Relaxed structures from a DFT study of Ir on Ga's site in Ga2O3 (C2/m)

They can include metastable forms and reference structures, such as a clean host or a free molecule. Learned potentials proposed many of the starting structures, and made any amorphous part.

A periodic cell (Ga31IrO48, charge +1, net moment 1 μB), relaxed in DD-RSH-CAM:
80
Lattice="7.5168 1.5199 -5.6385 -6.1282 7.5993 -0.0024 4.7396 7.5993 5.6432" pbc="T T T"
O 3.434 6.085 -5.274
Ga 5.317 3.024 -4.605
Ga 5.325 6.026 -4.606
O 7.232 3.032 -4.282
O 1.102 7.595 -4.279
Ga 8.212 4.548 -3.98
Ga 2.081 6.076 -3.984
Ga 2.052 9.113 -3.955
O 5.007 1.509 -3.443
O 5.004 4.542 -3.439
O 5.034 7.583 -3.445
O 2.517 3.047 -2.205
O 2.503 6.086 -2.201
O 8.634 7.595 -2.193
O 2.51 9.115 -2.193
O 2.513 12.152 -2.204
Ga 5.435 4.555 -1.661
Ga -0.67 6.074 -1.684
Ga -0.674 9.119 -1.681
Ga 5.447 7.597 -1.638
Ga 5.443 10.637 -1.639
O 0.282 4.554 -1.363
O 6.411 6.073 -1.368
O 6.416 9.118 -1.377
O 0.283 10.635 -1.364
O 6.409 12.162 -1.373
O 0.275 7.598 -1.338
Ga 2.161 1.551 -1.072
Ga 2.195 4.569 -1.045
Ga 8.322 6.071 -1.036
Ga 2.2 7.599 -1.033
Ga 8.324 9.113 -1.031
Ga 2.198 10.641 -1.037
O 4.084 4.562 -0.37
O -2.037 6.066 -0.362
O 4.087 7.599 -0.369
O -2.039 9.129 -0.361
O 10.208 9.116 -0.368
O 4.086 10.633 -0.37
O 4.08 13.676 -0.369
O 2.047 3.031 0.366
O 2.042 6.081 0.371
O -4.07 7.596 0.388
O 8.168 7.598 0.375
O 2.042 9.116 0.372
O 8.17 10.638 0.369
O 2.044 12.155 0.366
Ga 3.94 6.095 1.044
Ir -2.179 7.597 0.969
Ga 3.938 9.122 1.045
Ga -2.193 10.69 1.035
Ga 3.933 12.157 1.039
Ga 3.928 15.19 1.029
O -0.282 4.549 1.361
O 5.848 6.085 1.376
O -0.278 7.597 1.379
O 5.849 9.119 1.372
O -0.284 10.645 1.363
O 5.843 12.159 1.364
Ga 0.718 6.045 1.671
Ga 6.828 7.603 1.673
Ga 0.717 9.149 1.669
Ga 6.821 10.642 1.657
Ga 0.697 12.165 1.653
O 3.61 4.575 2.202
O 3.615 7.605 2.199
O -2.485 9.131 2.193
O 3.614 10.64 2.197
O 3.614 13.677 2.198
O 1.118 9.114 3.443
O 1.127 12.151 3.436
O 1.113 15.199 3.464
Ga 4.032 7.6 3.976
Ga 4.037 10.64 3.974
Ga -2.094 12.159 3.98
O 5.011 9.119 4.279
O -1.117 13.68 4.279
Ga 0.801 10.63 4.601
Ga 0.773 13.647 4.568
O 2.692 10.638 5.269
